We ran DFT (r2SCAN) on IrRu2V in Ama2, #40 and found that its partial DOS of V 3d states at EF per eV and V atom is 0.99, its partial DOS of Ru 4d states at EF per eV and Ru atom is 0.87 and its partial DOS of Ir 5d states at EF per eV and Ir atom is 0.56.
When InAu4Sc3 in P4/mmm, #123 is calculated with DFT (r2SCAN), the mean Bader basin volume V_Bader of Sc is 10.9 Å³, the mean Bader basin volume V_Bader of Au is 25.8 Å³ and the mean Bader basin volume V_Bader of In is 18.8 Å³.
When ReKCsF6 in P-31c, #163 is calculated with DFT (r2SCAN), the Cs 5p orbital occupancy per atom is 6.0, the occupied Cs 5p band center relative to the valence band maximum is -7.67 eV, the K 3p orbital occupancy per atom is 6.0, the occupied K 3p band center relative to the valence band maximum is -12.89 eV, the Re 5d orbital occupancy per atom is 4.3 and the occupied Re 5d band center relative to the valence band maximum is -3.38 eV.
When AgZr3N in Pm-3m, #221 is calculated with DFT (r2SCAN), the Zr 4d orbital occupancy per atom is 2.9, the Zr 4d-band center vs. EF (occupied states) is -2.12 eV, the Ag 4d orbital occupancy per atom is 9.7, the Ag 4d-band center vs. EF (occupied states) is -4.95 eV, the N 2p orbital occupancy per atom is 4.1 and the N 2p-band center vs. EF (occupied states) is -5.11 eV.
When AlV2C MAX phase is calculated with DFT (r2SCAN), the E_f is -0.59 eV atom⁻¹. Experiment gives it a formation enthalpy of -188.3 kJ/mol (298 K, from measured equilibrium temperature).
When LiEu2CN2Br3 in Fd-3m, #227 is calculated with DFT (r2SCAN), the site-resolved magnetic moment (Eu) is 6.78 μB.
When SrCa3Zn4 in P4/mmm is calculated with DFT (r2SCAN), the mean Bader basin volume V_Bader of Sr is 20.9 Å³, the mean Bader basin volume V_Bader of Ca is 15.8 Å³ and the mean Bader basin volume V_Bader of Zn is 34.1 Å³.
When Ag5PtPd6 in Immm, #71 is calculated with DFT (r2SCAN), the maximum ρλ over the transport axes is 15.9 ×10⁻¹⁶ Ω m².